Q: What does GGA-PBEsol give for ordered BeSe0.25Te0.75 in No. 115 (under 2 GPa pressure)?
A: The lowest zone-center optical phonon frequency (negative if imaginary) is 76.12 cm-1, the mean phonon thermal conductivity κph at a temperature of 300 K is 50.59 W/m-K, the κL perpendicular to c at 300 K is 55.23 W/m-K, the lattice thermal conductivity κL along c at 300 K is 41.29 W/m-K and the mean phonon thermal conductivity κph at 300 K, excluding phonon-isotope scattering is 76.28 W/m-K.

Task: estimate the GFN1-xTB (tight binding) result for alpha-elemental tin in No. 227 (+2% equibiaxial strain in (111)).
Answer: mean atomic volume 35.1 A^3/atom
As measured, unstrained Sn (Fd-3m) has a volume of 34.19 Å³/atom (diffraction).

Q: What does r²SCAN give for Sr2MnO3 in No. 71 (uniaxially strained by +1% along [010]) (remark: without LO-TO splitting)?
A: The highest-frequency Γ mode without LO–TO splitting is 509 cm-1.

Q: What does r²SCAN give for HfNbZn6 in No. 123?
A: The electronic DOS in a window of about ±0.2 eV centered on the Fermi energy is 0.453 states/eV per atom.

Q: What does r2SCAN+D3(BJ) give for NaAgF2 in No. 11 (uniaxially strained by +2% along [100])?
A: The ε(0) is 8.4.

Task: estimate the BEEF-vdW result for orthorhombic gadolinium scandium oxide (-3% strain along [001], no Poisson relaxation).
Answer: total magnetic moment per atom 1.40 μ_B/atom

Q: What does GGA-PBEsol give for LiPd2Sn in No. 225?
A: The ΔEf is -0.66 eV atom⁻¹.

Task: estimate the MS0 result for Sr3MgO in No. 221.
Answer: electronic DOS in a window of about ±0.2 eV centered on the Fermi energy 0.612 states/eV per atom